Experimentally, bulk ZnCd2Se3 (alloy, P63mc) has a band gap of 1.99 eV (295 K, photoluminescence). Within HSE12, ZnCd2Se3 (010) (Imm2) (film 6.3 angstroms in thickness) is found to have a theoretical smallest direct gap of 2.646 eV.
AlWO4 (110) (C2/m) (film 4.8 angstroms in thickness) was studied in HSE03, where its theoretical smallest direct gap equals 1.936 eV.
Within DFT-HSE06, the (001) surface of Sr2CrN3 (P-1) (18.1 Å film) is found to have a theoretical smallest direct gap of 2.173 eV.
Measurements on bulk ZrNCl (R-3m) find a smallest direct gap of 3.4 eV (at an unstated temperature, by optical absorption). A freestanding sheet of alpha-ZrNCl (Pmmn) (layer count 1) was studied in HSE06+D3(BJ), where its theoretical smallest direct gap equals 2.940 eV and its hole mass (harmonic mean over directions) equals 0.464 m_e.
In the lab, La2O3 (C-form, Ia-3) shows an optical gap of 5.6 eV (film, onset of strong absorption, UV absorption edge). hexagonal La2O3 (10-11) (film 5.9 angstroms in thickness) was studied in HISS+SOC, where its theoretical smallest direct gap equals 3.304 eV.
Within DFT-HSE06, the (010) surface of HfSiC2 (Pmc21) (6.2 Å film) is found to have a theoretical smallest direct gap of 1.368 eV.
Pb5S4Se (110) (I4/m) (film 13.3 angstroms in thickness) was studied in DFT-r2SCAN, where its theoretical smallest direct gap equals 1.510 eV.
Within DFT-HSE06, Y2MgF8 (110) (C2/m) (film 11.0 angstroms in thickness) is found to have a theoretical smallest direct gap of 8.268 eV.
HgCd4S3Se2 (010) (Imm2) (film 10.5 angstroms in thickness) was studied in HSEsol, where its theoretical smallest direct gap equals 1.893 eV.
Within HSEsol, BiAgSrBa (110) (F-43m) (film 8.6 angstroms in thickness) (remark: doubtful) is found to have a theoretical smallest direct gap of 0.455 eV.
Within GW (G0W0 from r²SCAN), AlNaSe2 (110) (I-42d) (film 4.7 angstroms in thickness) is found to have a theoretical smallest direct gap of 5.552 eV.
GaInPSb (010) (Cm) (film 6.3 angstroms in thickness) was studied in DFT-HSE06, where its theoretical smallest direct gap equals 1.063 eV.
Within DFT-HSE06, SnHgCa2 (110) (Fm-3m) (film 16.0 angstroms in thickness) is found to have a theoretical smallest direct gap of 0.283 eV.
ZrCdF6 (Fm-3m) was studied in GW (G0W0 from r²SCAN), where its theoretical smallest direct gap equals 9.986 eV.
Cs2K2HgSb2 (R-3m) was studied in DFT-HSE06, where its theoretical smallest direct gap equals 1.434 eV and its hole mass (harmonic mean over directions) equals 1.184 m_e.
NbPo2H (R3m) was studied in r²SCAN+D3(BJ), where its theoretical smallest direct gap equals 1.333 eV.
CaNaP (F-43m) was studied in sX-LDA, where its theoretical smallest direct gap equals 2.231 eV.
Within AM05, the (010) surface of Rb2TiBr4I2 (C2/m) (15.0 Å film) is found to have a theoretical smallest direct gap of 1.257 eV.
A (010) film of SrWO4 (about 12 Å thick (on the ordered crystal's own axes), with Se for the outermost O) was studied in DFT-HSE06, where its theoretical smallest direct gap equals 2.107 eV.
CaSr4O5 (I4/m) was studied in N12-SX, where its theoretical smallest direct gap equals 5.035 eV.
A freestanding sheet of InSiS3 (P-31m) (thickness of 3 layers) was studied in HSE12s, where its theoretical smallest direct gap equals 2.876 eV.
Within HSEsol, a (010) slab of AlGaN2 (ca. 8 Å thick, outermost gallium exchanged for boron) is found to have a theoretical smallest direct gap of 2.392 eV.
Within r²SCAN+D3(BJ), MoWSe2Te2 (Cm) is found to have a theoretical smallest direct gap of 1.098 eV.
Within DFT-HSE06, a (100) film of ScTe4 (about 13 Å thick) is found to have a theoretical smallest direct gap of 0.883 eV.
The (010) surface of Tl4InI5 (Immm) (3.4 Å film) was studied in DFT-PBEsol, where its theoretical smallest direct gap equals 2.322 eV.
Within DFT-HSE06, Zn5Se3Te2 (R3m) is found to have a theoretical smallest direct gap of 1.381 eV.
HfCuTlS3 (Cmcm) was studied in sX-LDA, where its theoretical smallest direct gap equals 1.501 eV.
Sr3SeTe2 (Immm) was studied in GW (G0W0 from PBEsol), where its theoretical smallest direct gap equals 3.406 eV.
Within DFT-PBEsol, Pb5Se2Te3 (100) (I4/mmm) (film 8.9 angstroms in thickness) is found to have a theoretical smallest direct gap of 0.746 eV.
Within DFT-HSE06, CdKAs (100) (P4/nmm) (film 6.8 angstroms in thickness) is found to have a theoretical smallest direct gap of 0.807 eV.
LaK3Br6 (11-20) (R-3) (film 4.1 angstroms in thickness) was studied in DFT-HSE06, where its theoretical smallest direct gap equals 3.616 eV.
The (001) surface of Pb5S2Se3 (Immm) (10.6 Å film) was studied in DFT-r2SCAN, where its theoretical smallest direct gap equals 0.171 eV.